Calculated properties

cadmium orthoborate (Cd3(BO3)2) [R-3c, no. 167] by DD-r2SCANH with spin-orbit coupling -> calculated energy band gap 4.69 eV
KMn2AuP2 [I4mm, no. 107] by HSE06 -> calculated energy band gap 1.24 eV
Ba3CaLa8Se16 [P-4, no. 81] by HSE06 -> calculated energy band gap 2.59 eV
Li8O3 [I4/mmm, no. 139] by r²SCAN -> calculated energy band gap 0.00 eV
quaternary Heusler MnCoNiSn by r²SCAN -> calculated energy band gap 0.00 eV
Sr4Sb2O [I4mm, no. 107] by HSE06 -> calculated energy band gap 1.57 eV
potassium tetrafluoroaluminate (KAlF4) [Amm2, no. 38] by HSE06 -> calculated energy band gap 9.36 eV
Bi2Ti3Sb2O12 [R3] by G0W0 with spin-orbit coupling -> calculated energy band gap 3.76 eV
Zn2SeIBr [P42mc] by HSE06+D3 -> calculated energy band gap 3.02 eV
potassium scandium molybdate (KScMo2O8) [P-3m1, no. 164] by r²SCAN -> calculated energy band gap 4.11 eV
tetraarsenic tetraselenide (As4Se4) [P21/c, no. 14] by HSE06 -> calculated energy band gap 1.79 eV; vs experiment: As4Se4 (amorphous): optical gap = 1.55 eV (298 K, photon energy where absorption coefficient is about 8 cm-1, optical transmission)
MgCdS2 [P-4m2, no. 115] by HSE06+D3 -> calculated energy band gap 3.29 eV
Li3AgCr2O8 [C2/m, no. 12] by an optimally tuned hybrid with spin-orbit coupling -> calculated energy band gap 3.34 eV
Ca3GeO [C2221] by HSE06 -> calculated energy band gap 1.01 eV; vs experiment: Ca3GeO (Imma): optical gap = 0.8 eV (from a Tauc plot for a direct gap, at room temperature, by diffuse reflectance, on a pressed powder)
lead bromide iodide (PbIBr) [Pnma, no. 62] by rev-vdW-DF2 -> calculated energy band gap 2.37 eV
Na2LiAuTe2 [Ibam] by G0W0 with spin-orbit coupling -> calculated energy band gap 3.26 eV
LiYPtGe [F-43m, no. 216] by r²SCAN -> calculated energy band gap 0.00 eV
SrNiCuSi [R3m, no. 160] by r²SCAN -> calculated energy band gap 0.00 eV
Ta2Ni2Ru [I4/mmm, no. 139] by r²SCAN -> calculated energy band gap 0.00 eV
RbKSn4 [F-43m, no. 216] by r²SCAN -> calculated energy band gap 0.00 eV
CsNb2CSe2 [P4/mmm] by r2SCAN+rVV10 -> calculated energy band gap 0.00 eV
TlAg2AlSe4 [I-4] by HSE06 -> calculated energy band gap 1.02 eV
Li2CaNH [P3m1] by r²SCAN -> calculated energy band gap 2.33 eV
Tc3SnAs6 [Cmce, no. 64] by r2SCAN+rVV10 -> calculated energy band gap 0.69 eV
Li2MgBi [Fm-3m, no. 225] by r2SCAN+rVV10 -> calculated energy band gap 0.00 eV
NaPb2SbTe4 [Cm, no. 8] by r2SCAN+rVV10 -> calculated energy band gap 0.99 eV
Tl2(BH4)Cl [R3m, no. 160] by vdW-DF-cx -> calculated energy band gap 3.06 eV
LiSrGaN2 [P21/c, no. 14] by HSE06 -> calculated energy band gap 3.12 eV
NaAlSe2 [I4/mcm, no. 140] by HSE06+D3 -> calculated energy band gap 3.55 eV
theta-alumina by HSE06 -> calculated energy band gap 6.60 eV; vs experiment: band gap = 7.4 eV (θ)
CaNiGeH [P4/nmm, no. 129] by r²SCAN -> calculated energy band gap 0.00 eV
K2TaO3(OH) [Cm, no. 8] by HSE06 -> calculated energy band gap 3.82 eV